Calculated properties

| formula | symmetry | case | theory | calculated band-gap energy [eV] | measured |
|---|---|---|---|---|---|
| BeCdZnSe3 | Imm2 | - | M06-SX | 2.7 | - |
| brannerite-type ZnV<sub>2</sub>O<sub>6</sub> | - | +2% [001] uniaxial strain | WC | 2.3 | unstrained ZnV2O6 (C2/m): band gap = 2.09 eV (powder, diffuse reflectance) |
| TiReTe4 | P-3m1 | - | LDA | 0.0 | - |
| LaTaN<sub>2</sub>O | Fmmm | under biaxial strain of +1.5% in the (001) plane | PBEsol | 0.6 | unstrained LaTaN2O (phase not stated): optical gap = 2.0 eV (powder, diffuse reflectance onset) |
| C<sub>4</sub>H<sub>15</sub>B<sub>11</sub>Br<sub>6</sub>Sn | P-1 | - | PBEsol+D3(BJ) | 3.7 | - |
| Ba<sub>2</sub>SBr<sub>2</sub> | R-3m | - | evGW0@r2SCAN | 5.4 | - |
| ZnSbAs | P3m1 | under biaxial strain of -4.5% in the (0001) plane | M06-SX | 0.0 | - |
| CaAl<sub>2</sub> | R-3m | - | LAK | 0.0 | - |
| YAsO<sub>4</sub> | P2<sub>1</sub>/c | - | HSE06 | 4.0 | - |
| MnFe2SiGe | Pmm2 | - | PBEsol | 0.0 | - |
| Ge<sub>4</sub>Se<sub>3</sub>Te | Pm | - | HLE17 | 0.9 | - |
| Bi<sub>2</sub>GeN<sub>2</sub>O<sub>2</sub> | P-3m1 | - | evGW0@r2SCAN | 1.8 | - |
| Ti<sub>2</sub>SnSSe<sub>5</sub> | P3m1 | keeping the Hf<sub>2</sub>SnSSe<sub>5</sub> lattice | HSE06+D3(BJ) | 0.8 | - |
| Ni8B3C | P422 | +1.2% biaxial strain in the (110) plane | HISS | 0.0 | - |
| Ti<sub>6</sub>AlGa<sub>2</sub>N<sub>3</sub> | C2/m | C2/m site ordering, fraction of unlike pairs = 33% | HSE12s | 0.0 | - |
| FePt<sub>6</sub>Cd | P4/mmm | - | rSCAN | 0.0 | - |
| Hg2STe | R3m | - | LDA | 0.0 | - |
| Ti<sub>4</sub>Al<sub>2</sub>Sn<sub>5</sub>Ge | Cm | - | r2SCAN | 0.0 | - |
| B1 BaO | - | strained +4.5% in shear between [001] and [110] | sX-LDA | 2.8 | unstrained BaO (rocksalt, Fm-3m): band gap = 4.0 eV |
| AgAlGeS<sub>4</sub> | I-4 | -2% [001] uniaxial strain | HSE06 | 3.3 | - |
| UMn<sub>2</sub>Ge<sub>2</sub> | I4/mmm | - | HSE06 | 0.0 | band gap = 0 eV (ThCr2Si2 type, a metal, no gap) |
| β-Ga<sub>2</sub>Se<sub>3</sub> | - | +2% [001] uniaxial strain | r2SCAN | 1.6 | unstrained Ga2Se3 (β, Cc): band gap = 2.04 eV (77 K, indirect, electroabsorption) |
| MgSc<sub>2</sub>Pb<sub>2</sub> | P4/mbm | - | PBEsol | 0.0 | - |
| Co<sub>4</sub>In<sub>3</sub>Ni<sub>3</sub> | P3m1 | keeping the Co<sub>4</sub>Pd<sub>3</sub>Ni<sub>3</sub> lattice | r2SCAN | 0.0 | - |
| ScNiGa5 | P4/mmm | - | r2SCAN | 0.0 | - |
| Ag<sub>2</sub>Zn<sub>5</sub>Al | Pbam | under biaxial strain of +1% in the (010) plane | r2SCAN | 0.0 | - |
| Al<sub>4</sub>SiC<sub>4</sub> | P6<sub>3</sub>mc | +2% [0001] uniaxial strain | r2SCANh | 2.0 | unstrained Al4SiC4 (hexagonal, P63mc): band gap = 2.4 eV (single crystal, UV-Vis-NIR transmittance) |
| Rb<sub>2</sub>CaMgSb<sub>2</sub> | P-4m2 | -1% [001] uniaxial strain | SCAN0 | 2.7 | - |
| Zn<sub>2</sub>Cd<sub>2</sub>S<sub>3</sub>Se | Pmm2 | - | CAM-B3LYP | 4.9 | - |
| Pt<sub>2</sub>Se<sub>3</sub> | R-3m | - | vdW-DF3-opt1 | 0.0 | - |
| A15 V<sub>3</sub>Sn | - | under biaxial strain of -1.5% in the (111) plane | r2SCAN-L | 0.0 | unstrained V3Sn (Pm-3n): band gap = 0 eV (a metal, no gap) |
| MgZnGa<sub>4</sub>O<sub>8</sub> | Amm2 | keeping the MgZnAl<sub>4</sub>O<sub>8</sub> lattice | PBEsol | 2.9 | unstrained Zn0.5Mg0.5Ga2O4 (alloy, spinel, Fd-3m): band gap = 4.75 eV (single crystal) |